Calculated properties

In2Ga3P5 (space group Cm); HSE06@PBE; theoretical largest eigenvalue gap in the neighborhood of the Fermi level: 1.661 eV; theoretical energy separation between the highest filled and lowest empty states: 1.661 eV [measured: Ga0.6In0.4P (alloy, F-43m): optical gap 1.85 eV (continuous film 3-3.5 nm thick on GaP(111), made by In ion implantation and annealing, optical absorption edge extrapolation)]
orthorhombic BaTa2O6 (space group Pbam, orthorhombic), Cl replacing O (site 2 of 3), 8.33% Cl; DFT-PBE; theoretical largest eigenvalue gap in the neighborhood of the Fermi level: 2.381 eV; theoretical energy separation between the highest filled and lowest empty states: 0.000 eV [measured: undoped BaTa2O6 (orthorhombic): band gap 4.1 eV]
ilmenite LiNbO3; revTPSS; theoretical largest eigenvalue gap in the neighborhood of the Fermi level: 4.102 eV; theoretical energy separation between the highest filled and lowest empty states: 4.102 eV [measured: LiNbO3 (trigonal, R3c): band gap 4.0 eV]
monoclinic ordered WS1.2Se0.8 (space group Cm, monoclinic), neutral Se self-interstitial, 30-atom cell; DFT (LDA); theoretical largest eigenvalue gap in the neighborhood of the Fermi level: 0.858 eV; theoretical energy separation between the highest filled and lowest empty states: 0.858 eV
rhombohedral ordered Ge1.5Si1.5N4 (space group R3, rhombohedral), Al replacing Si, 1 in 6; DFT-HSE06; theoretical largest eigenvalue gap in the neighborhood of the Fermi level: 3.908 eV; theoretical energy separation between the highest filled and lowest empty states: 0.000 eV; net spin magnetization integrated over the cell: 0.999 μB; highest spin moment of any atom: 0.158 μB
monoclinic ordered MoSe0.25S1.75 (space group Cm, monoclinic), neutral Se antisite on the S site (site 2 of 7), 24-atom cell; PBE+D3(BJ); theoretical largest eigenvalue gap in the neighborhood of the Fermi level: 0.704 eV; theoretical energy separation between the highest filled and lowest empty states: 0.704 eV
cubic Na3CaYSe4 (space group P-43m, cubic); DFT-HSE06; theoretical largest eigenvalue gap in the neighborhood of the Fermi level: 3.522 eV; theoretical energy separation between the highest filled and lowest empty states: 3.522 eV
Ti3SiO8 (space group P-4m2); PBEsol0; theoretical largest eigenvalue gap in the neighborhood of the Fermi level: 5.710 eV; theoretical energy separation between the highest filled and lowest empty states: 5.710 eV
orthorhombic Al4HfTiO10 (space group Amm2, orthorhombic), N replacing O (next to 2 Al and 2 Hf), 5% N; WC; theoretical largest eigenvalue gap in the neighborhood of the Fermi level: 2.610 eV; theoretical energy separation between the highest filled and lowest empty states: 0.096 eV
monoclinic BiSb3Se6 (space group Cm, monoclinic); DFT-HSE06; theoretical largest eigenvalue gap in the neighborhood of the Fermi level: 0.436 eV; theoretical energy separation between the highest filled and lowest empty states: 0.436 eV
Al2Se2ClBr (space group Pmm2), neutral Al vacancy (next to 2 Cl and 4 Se), under -1.2% of biaxial strain in the (001) plane (on the ordered crystal's own axes), 24-atom cell; HSEsol; theoretical largest eigenvalue gap in the neighborhood of the Fermi level: 1.732 eV; theoretical energy separation between the highest filled and lowest empty states: 0.666 eV; net spin magnetization integrated over the cell: 1 μB; highest spin moment of any atom: 0.282 μB
tetragonal ordered Al0.5Ga0.5N (space group P-4m2, tetragonal), neutral Al vacancy, 32-atom cell; DFT-PBEsol (remark: doubtful: the cell, or its vacuum, may be too small for this result); theoretical largest eigenvalue gap in the neighborhood of the Fermi level: 1.404 eV; theoretical energy separation between the highest filled and lowest empty states: 0.288 eV
GeSi2N4 (space group P21/m); PBE0@PBE; theoretical largest eigenvalue gap in the neighborhood of the Fermi level: 5.753 eV; theoretical energy separation between the highest filled and lowest empty states: 5.753 eV
tetragonal CaFCl (space group P4/nmm, tetragonal), under +0.75% of biaxial strain in the (001) plane; DFT-HSE06; theoretical largest eigenvalue gap in the neighborhood of the Fermi level: 7.204 eV; theoretical energy separation between the highest filled and lowest empty states: 7.204 eV
spinel ZnGa2O4 (space group Fd-3m, cubic); HSE06@PBE; theoretical largest eigenvalue gap in the neighborhood of the Fermi level: 3.976 eV; theoretical energy separation between the highest filled and lowest empty states: 3.976 eV
rhombohedral ordered Sc0.6Al0.4N (space group R-3m, rhombohedral), Mg replacing Al, 25% Mg; DFT-PBEsol; theoretical largest eigenvalue gap in the neighborhood of the Fermi level: 0.376 eV; theoretical energy separation between the highest filled and lowest empty states: 0.000 eV
Li2ZrTeO6 (space group R3), neutral Zr vacancy, 40-atom cell; mBJ (remark: doubtful); theoretical largest eigenvalue gap in the neighborhood of the Fermi level: 2.337 eV [measured: undoped Li2ZrTeO6 (R3): band gap 4.08 eV]
α-PbO2-type GeO2 (space group Pbcn, orthorhombic), N replacing O, 1 in 16; HSE06@PBE; theoretical largest eigenvalue gap in the neighborhood of the Fermi level: 3.305 eV; theoretical energy separation between the highest filled and lowest empty states: 3.305 eV; net spin magnetization integrated over the cell: 1 μB; highest spin moment of any atom: 0.301 μB [measured: undoped GeO2 (rutile, P42/mnm): band gap 4.68 eV]
orthorhombic ordered GaP0.25As0.75 (space group Pmm2, orthorhombic), neutral As vacancy (site 2 of 2), 32-atom cell; DFT-r2SCAN (remark: doubtful: the moment doesn't fit the electron count, so bands are partly filled on this k-mesh); theoretical largest eigenvalue gap in the neighborhood of the Fermi level: 0.745 eV; theoretical energy separation between the highest filled and lowest empty states: 0.000 eV [measured: GaP0.25As0.75 (alloy, F-43m): band gap 1.72 eV (film, photoluminescence)]
CdCl2-type CdBr2 (space group R-3m), neutral O interstitial, 36-atom cell; DFT-HSE06; theoretical largest eigenvalue gap in the neighborhood of the Fermi level: 3.755 eV; theoretical energy separation between the highest filled and lowest empty states: 3.755 eV [measured: undoped CdBr2 (R-3m): band gap 4.47 eV]
ScTeI, Sb replacing Te in a sheet, 25% Sb; DFT-PBEsol; theoretical largest eigenvalue gap in the neighborhood of the Fermi level: 0.506 eV; theoretical energy separation between the highest filled and lowest empty states: 0.000 eV
monoclinic LuScTa2O8 (space group P2, monoclinic), Nb replacing Ta (site 1 of 2), 1 in 4; DFT-HSE06 (remark: doubtful); theoretical largest eigenvalue gap in the neighborhood of the Fermi level: 1.983 eV; theoretical energy separation between the highest filled and lowest empty states: 1.983 eV
trigonal ordered WS1.5Se0.5 (space group P-3m1, trigonal); PBE0@PBE; theoretical largest eigenvalue gap in the neighborhood of the Fermi level: 1.973 eV; theoretical energy separation between the highest filled and lowest empty states: 1.973 eV
trigonal Zn2HgSeTe2 (space group P3m1, trigonal); mBJ; theoretical largest eigenvalue gap in the neighborhood of the Fermi level: 0.890 eV; theoretical energy separation between the highest filled and lowest empty states: 0.890 eV
wurtzite AlAs (space group P63mc, hexagonal); HSE06@PBE; theoretical largest eigenvalue gap in the neighborhood of the Fermi level: 2.382 eV; theoretical energy separation between the highest filled and lowest empty states: 2.382 eV [measured: AlAs (phase not stated): band gap 2.2 eV (at 0 or 4 K)]
trigonal ordered WSe1.5Te0.5 (space group P3m1, trigonal), neutral Se antisite on the Te site, 24-atom cell; DFT-PBE; theoretical largest eigenvalue gap in the neighborhood of the Fermi level: 0.889 eV; theoretical energy separation between the highest filled and lowest empty states: 0.889 eV
trigonal Cd3Zn3S5Se (space group P3m1, trigonal), neutral Cd vacancy (site 2 of 3), 36-atom cell; DFT-HSE06 (remark: doubtful: the moment doesn't fit the electron count, so bands are partly filled on this k-mesh); theoretical largest eigenvalue gap in the neighborhood of the Fermi level: 1.978 eV; theoretical energy separation between the highest filled and lowest empty states: 0.000 eV; net spin magnetization integrated over the cell: 0.502 μB; highest spin moment of any atom: 0.123 μB
Hf3N4 (space group Fd-3m), neutral N vacancy, 28-atom cell; DFT-PBEsol; theoretical largest eigenvalue gap in the neighborhood of the Fermi level: 0.499 eV; theoretical energy separation between the highest filled and lowest empty states: 0.000 eV [measured: undoped Hf3N4 (I-43d): band gap 1.8 eV (at an unstated temperature, by x-ray absorption and emission)]
GaAl2P3 (space group Imm2), As substituting for P (next to 2 Al and 2 Ga), 1 in 15; DFT-PBEsol; theoretical largest eigenvalue gap in the neighborhood of the Fermi level: 1.433 eV; theoretical energy separation between the highest filled and lowest empty states: 1.433 eV
Mg2Cd3Te5 (space group P1), Sb substituting for Te (site 5 of 5), 1 in 15; DFT-PBE (remark: doubtful: the moment doesn't fit the electron count, so bands are partly filled on this k-mesh); theoretical largest eigenvalue gap in the neighborhood of the Fermi level: 0.731 eV; theoretical energy separation between the highest filled and lowest empty states: 0.000 eV [measured: Cd0.6Mg0.4Te (alloy, F-43m): band gap 2.35 eV (film, 5 K)]
LaYO3 (space group P3m1), neutral O vacancy (4-fold site), 30-atom cell; DFT (LDA); theoretical largest eigenvalue gap in the neighborhood of the Fermi level: 3.176 eV; theoretical energy separation between the highest filled and lowest empty states: 0.412 eV
ScBiSSeTe, nanosheet; DFT-PBE; theoretical largest eigenvalue gap in the neighborhood of the Fermi level: 0.594 eV; theoretical energy separation between the highest filled and lowest empty states: 0.594 eV